## CsSbF6 (caesium hexafluoroantimonate) [R-3, no. 148], on the lattice of CsBrF6
PBE0@PBE results
calculated band gap: 8.4 eV

## CaGe2 (calcium digermanide) [I4/mmm, no. 139]
r²SCAN results
calculated band gap: 0.0 eV

## W2ZrHfN4 [I-4m2, no. 119], on the lattice of HfZrTi2N4
r²SCAN results
calculated band gap: 0.0 eV

## V2Ta Laves phase [Fd-3m, no. 227]
optB88-vdW results
calculated band gap: 0.0 eV
expt.: band gap = 0 eV (C-15, a metal, no gap)

## hexagonal zinc(II) sulfide, +0.8% biaxial strain in the (0001) plane
r²SCAN results
calculated band gap: 2.8 eV
expt.: unstrained ZnS (2H, P63mc): band gap = 3.91 eV (2 K, gap at Gamma)

## 2H-aluminium nitride, at 4 GPa
HSE06 results
calculated band gap: 5.7 eV
expt.: AlN (wurtzite, P63mc) at ambient pressure: band gap = 6.1 eV (single crystal, 1.7 K, optical reflectance plus estimated exciton binding energy)

## CdK4Sb2 [R-3m, no. 166]
PBEsol results
calculated band gap: 0.8 eV

## shandite-type Ni3Sn2S2 [R-3m]
RPBE results
calculated band gap: 0.0 eV
expt.: band gap = 0 eV (metallic, no gap)

## wurtzite ZnSe [P63mc]
GLLB-SC results
calculated band gap: 2.4 eV
expt.: band gap = 2.8 eV (wurtzite)

## antifluorite rubidium sulphide
GW (G0W0@PBE) results
calculated band gap: 3.7 eV

## zinc-blende beryllium selenide [F-43m, no. 216], +1.2% uniaxial strain along [110]
GW (G0W0@PBE) results
calculated band gap: 3.7 eV
expt.: unstrained BeSe (adamantine, F-43m): band gap = 4.3 eV (300 K)

## LiI (lithium iodide) [Cmcm, no. 63]
HSE06@PBE results
calculated band gap: 4.9 eV
expt.: LiI (Fm-3m): band gap = 5.9 eV